Calculated properties

- Rb3CrBr6 in I4/mmm: LDA+U net magnetization 0.30 μB/atom
- tin(IV) oxide in P$\bar{3}$m1: HSE06@PBE calculated band-gap energy 3.31 eV; vs observed: SnO2 (phase not stated): band gap = 3.5 eV (approximate value, undoped n-type)
- Sr$_{3}$HfTi$_{2}$O$_{9}$ in P4/mmm: revTPSS (remark: doubtful: it includes the strain energy of another functional's geometry) formation energy -3.24 eV atom⁻¹
- orthorhombic chromium(III) vanadate in Cmcm: GGA-PBE (remark: not the ground state) highest spin magnetic moment among all atomic sites 2.914 Bohr magnetons; vs observed: ordered moment = 2.1 μB (for Cr, 4.2 K)
- CrAl$_{3}$O$_{6}$ in R3, at 1.5 GPa: GGA-PBE cell parameter a 4.863 Å, lattice constant c 13.24 Å, density 4.207 g/cc, ⟨d$_{NN}$⟩ 1.885 Å, d$_{min}$(Cr–first shell) 1.973 Å, maximum first-shell Cr–neighbour separation r$_{max}$ 2.020 Å
- Sr$_{2}$SnTiO$_{6}$ in I4/m, -0.5% biaxial strain in the (100) plane: GGA-PBEsol lattice constant c 7.989 Å, density 5.842 g/cc, ⟨d$_{NN}$⟩ 2.086 Å, d$_{min}$(Ti–first shell) 1.948 Å, maximum first-shell Ti–neighbour separation r$_{max}$ 1.954 Å, strain perpendicular to the (100) plane 0.375 %
- In$_{4}$AlN$_{5}$ in I4/mmm: r²SCAN (remark: without LO-TO splitting) highest-frequency Γ mode without LO–TO splitting 747 cm^-1
- SiSn in R3m: PET-OMat-S (machine-learned potential) volume per atom 27.9 Å^3/atom
- Cu$_{3}$Sn in P$\bar{6}$m2: GGA-PBE (remark: doubtful: it includes the strain energy of another functional's geometry) formation energy 0.34 eV atom⁻¹; vs observed: Cu3Sn (ε): formation enthalpy = -31 kJ/mol, or -0.081 eV/atom (298 K)
- elemental silicon: Tersoff (force field) volume per atom 20.0 Å^3/atom; vs observed: volume = 20.02 Å³/atom (298 K, diffraction)
- Ga$_{4}$Al$_{2}$P$_{5}$As in Pmm2: GGA-PBEsol maximum first-shell Ga–neighbour separation r$_{max}$ 2.424 Å
- 3R-moly disulfide: PBE+D3(BJ) density 5.163 g/cc, ⟨d$_{NN}$⟩ 2.399 Å, cell parameter a 3.152 Å, lattice constant c 17.95 Å, average distance from the Mo site to its 6 nearest neighbors 2.399 Å; vs observed: density = 5.0098 g/cm³ (3R, single crystal), a = 3.17, c = 18.38 Å (3R)